First-principles data

Q: What does HSE06+D3(BJ) give for a sheet of Al3B5N5P3 (Cm) (1 layer)?
A: The computed direct band gap is 2.980 eV and the hole effective mass (harmonic mean over directions) is 0.308 m_e.

Q: What does HISS+SOC give for a (010) slab of K2PbSn2Se4 (C2/m) (8.3 Å thick)?
A: The computed direct band gap is 2.085 eV.

Task: estimate the HISS result for a (010) slab of K2S2O5 (P21/m) (12.3 Å thick).
Answer: computed direct band gap 5.208 eV

Q: What does SCAN give for a (110) slab of In2SbBi (I-42d) (7.0 Å thick)?
A: The computed direct band gap is 0.259 eV.

Task: estimate the r²SCAN result for a (10-10) slab of Ba2MgF6 (P-3m1) (9.9 Å thick) (remark: doubtful).
Answer: computed direct band gap 5.934 eV

Q: What does HSE06 give for a (100) slab of IrAsTe (Pmn21) (5.9 Å thick)?
A: The computed direct band gap is 0.544 eV.

Task: estimate the HSE06+D3(BJ) result for Zr3Ti2S10 (C2/m).
Answer: computed direct band gap 1.203 eV

Task: estimate the HISS result for digallium triselenide (Ga2Se3) (C2/m).
Answer: computed direct band gap 2.354 eV and hole effective mass (harmonic mean over directions) 0.543 m_e
When Ga2Se3 (α, sphalerite, F-43m) is measured, the smallest direct gap is 2.1 eV.

Task: estimate the HSE06+D3 result for CdAlCl4 (P-1).
Answer: computed direct band gap 4.045 eV

Task: estimate the HSE06@PBE result for Sn2S3Se (Cm).
Answer: computed direct band gap 1.991 eV

Q: What does r²SCAN give for a (010) slab of In3Al2P5 (Cm) (8.1 Å thick)?
A: The computed direct band gap is 1.966 eV.
Experiment gives In3Al2P5 (alloy, P63mc) a band gap of 2.23 eV (nanostructure, 300 K, photoluminescence).

Task: estimate the HSEsol result for a (110) slab of CaZnP (C2/m) (7.4 Å thick).
Answer: computed direct band gap 0.308 eV

Q: What does HSE12s give for a (110) slab of barium divanadate (Ba2V2O7) (C2/m) (18.5 Å thick)?
A: The computed direct band gap is 5.321 eV.
Experimentally, bulk Ba2V2O7 (P-1) has a band gap of 3.09 eV (powder, UV-visible absorption edge).

Task: estimate the r2SCAN+D3(BJ)-ATM result for a (11-20) slab of zinc(II) oxide (ZnO) (R3m) (4.8 Å thick).
Answer: computed direct band gap 1.955 eV
Experimentally, bulk ZnO (wurtzite, P63mc) has a band gap of 3.44 eV (direct, low temperature).

Q: What does HSE06+D3(BJ) give for a freestanding sheet of HfTi2Se6 (P-31m) (1L)?
A: The computed direct band gap is 0.991 eV.

Task: estimate the HSE06 result for a (110) slab of chalcopyrite copper gallium selenide (I-42d) (4.0 Å thick).
Answer: computed direct band gap 3.072 eV
Measurements on bulk CuGaSe2 (chalcopyrite, I-42d) find a band gap of 1.67 eV.